{"formula": "RuTi₃", "sg": "Fm3̄m", "case": "at 10 GPa", "xc": "PET-OMat-S (machine-learned potential)", "volume per atom [Å³ per atom]": 14.7}
{"formula": "AuYOTe", "sg": "Cmme", "xc": "evGW0@PBEsol", "calculated band gap E_g [eV]": 0.53}
{"formula": "Ga₂NiMgCa", "sg": "P4/mmm", "xc": "LDA", "volume per atom [Å³ per atom]": 19.0}
{"formula": "ordered MgSnS₁.₅Se₀.₅", "sg": "R3̄m", "xc": "r²SCAN", "ΔH_f [eV atom⁻¹]": -0.96}
{"formula": "vacancy-ordered double perovskite rubidium hexachloroplatinate", "sg": "Fm3̄m", "case": "(001) plane strained biaxially by +1%", "xc": "r2SCAN+D3(BJ)-ATM", "remark": "without LO-TO splitting", "highest optical phonon frequency at Γ [cm⁻¹]": 340}
{"formula": "Sn₄ZrS₇Se₃", "sg": "P3m1", "xc": "SOGGA", "calculated min. direct gap [eV]": 1.110}
{"formula": "Ni₃V", "sg": "P6₃/mmc", "case": "with the lattice vectors of VCu₃", "xc": "r²SCAN", "average nearest-neighbor distance ⟨d_NN⟩ [Å]": 2.576, "mean distance d_avg of the 12 nearest atoms from the Ni site [Å]": 2.600}
{"formula": "AlB2-type tantalum diboride", "sg": "P6/mmm", "case": "with the lattice vectors of MoB₂", "measured": "unstrained TaB2 (P6/mmm): shear modulus 228 GPa (powder), Young's modulus 551 GPa", "xc": "r²SCAN", "electronic DOS in a window of about ±0.2 eV centered on the Fermi energy [states/eV per atom]": 0.306, "average band velocity magnitude at E_F [10⁵ m/s]": 9.538, "shear modulus (VRH average) [GPa]": 221.7, "Young's modulus (Voigt–Reuss–Hill average) [GPa]": 554.8, "elastic modulus C11 [GPa]": 724.8, "elastic modulus C12 [GPa]": 183.1}